Computed values

Task: estimate the G₀W₀@r2SCAN (with r2SCAN's spin-orbit coupling added) result for trigonal Be1 H1 Sb1 Sr1 [P3m1].
Answer: theoretical direct QP gap (G₀W₀+SOC) 2.96 eV and theoretical minimum direct gap minus fundamental gap from G0W0 with spin-orbit coupling 0.80 eV

Q: What does a search for hops corrected in HSE06 (with a learned potential, which alone relaxed some or all structures) give for tetragonal Hf1 O4 Sn2 [P4_2/mbc] (ion: Cu, by: interstitial, directions: 1)?
A: The copper interstitial migration energy along the most favorable pathway (HSE06) is 0.57 eV.

Q: What does r2SCAN meta-GGA give for Ni3IrGe4 [P21/m]?
A: The enthalpy of formation is -0.29 eV atom⁻¹.

Task: estimate the RPBE result for an orthorhombic Au2 Cd3 Hg2 Rh2(010) slab [Cmmm] (remark: on (010), nearest to Hg).
Answer: RPBE activation energy for O2 dissociation from the gas phase 1.25 eV and ETS for O2 dissociation in RPBE 1.25 eV

Q: What does r2SCAN meta-GGA give for orthorhombic N8 Si5 Sr2 [Pmn2_1]?
A: The modulus of rigidity is 97 GPa and the elastic modulus (E) is 245 GPa.

Q: What does r2SCAN meta-GGA give for Mn5Sc3Ti4O16 [P2]?
A: The enthalpy of formation is -2.93 eV atom⁻¹.

Q: What does HSE06 hybrid DFT give for rhombohedral Cd1 O3 Po1 [R-3]?
A: The theoretical E_gap is 3.39 eV.

Task: estimate the r2SCAN meta-GGA result for an isolated Cu solute atom in monoclinic C5 W1 Zr4 [C2/m].
Answer: copper heat of solution 1.82 eV, dissolution energy of copper at saturation 1.82 eV, misfit volume of Cu 10.6 Å^3 and heat of solution at saturation minus that from the element 0.00 eV

Q: What does r2SCAN+U give for monoclinic F1 Gd1 Ni12 O31 Zn7 [Cm] (remark: the magnetic order is undecided)?
A: The maximum local magnetic moment is 6.78 μ_B, the spontaneous magnetization is 0.20 T and the energy of the lowest non-ferromagnetic order relative to the ferromagnetic state is 0.0 meV per magnetic atom.

Q: What does r2SCAN+rVV10 give for Mg2HfTe4 [Cmmm]?
A: The mean atomic volume is 29.0 Å³ per atom.

Q: What does r2SCAN meta-GGA give for tetragonal Al3 As2 Cu1 Se2 [P-4m2]?
A: The static permittivity εs in the screened Coulomb potential of a point charge is 9.6.

Q: What does r2SCAN meta-GGA give for rhombohedral H6 K1 Mg2 Na1 [R32]?
A: The mean atomic volume is 12.0 Å³ per atom.

Task: estimate the r2SCAN meta-GGA result for cubic Cd1 Nd2 Te4 [Fd-3m].
Answer: mass density 5.69 g/cc and E_hull (compound itself excluded from the hull) 50 meV per atom

Q: What does r2SCAN meta-GGA give for trigonal Be2 In1 Nb6 O11 [P-3m1]?
A: The K0 is 73 GPa.

Task: estimate the r2SCAN+rVV10 result for tetragonal Ag1 Cl4 Nd1 [P4/nbm] (remark: 4f levels left out).
Answer: theoretical E_gap 3.70 eV

When Au1 Rb1 (Pm-3m) is measured, the volume is 34.41 Å³/atom (293 K, diffraction).
Q: What does HSE06 hybrid DFT give for hexagonal Au1 Rb1 [P6_3/mmc]?
A: The mean atomic volume is 56.5 Å³ per atom.

Q: What does r2SCAN+rVV10 give for a rhombohedral I6 Ni2 Sn1(10-11) slab [R3m]?
A: The surface energy σ is 0.25 J/m2.

Q: What does evGW0 from r2SCAN give for monoclinic N6 Sr1 W2 Zr1 [C2/c]?
A: The Eg^dir (evGW₀) is 3.27 eV.

Q: What does HSE06 hybrid DFT give for monoclinic Ga1 O4 Sc1 Zn1 [P2/m]?
A: The theoretical min. direct gap is 4.34 eV.

Task: estimate the HSE06 hybrid DFT result for triclinic Cu1 O48 Sb31 [P1].
Answer: net magnetization 0.00 μ_B/atom

Q: What does r2SCAN+rVV10 give for rhombohedral Cu5 Te4 [R-3m]?
A: The mass density is 7.15 g/cc, the E_hull (compound itself excluded from the hull) is 59 meV per atom, the E_coh is 3.43 eV atom⁻¹ and the D(EF) is 0.54 per eV per atom.

Q: What does HSE06 hybrid DFT give for La2CuCoO6 [P21/c]?
A: The theoretical E_gap is 1.55 eV.

Q: What does r2SCAN meta-GGA give for triclinic Hf16 O31 Te1 [P1]?
A: The mean atomic volume is 11.9 Å³ per atom.

Task: estimate the r2SCAN meta-GGA result for the (106) surface of Zn3Al6SiP4Se8 [I-42m].
Answer: surface energy σ 0.77 J/m2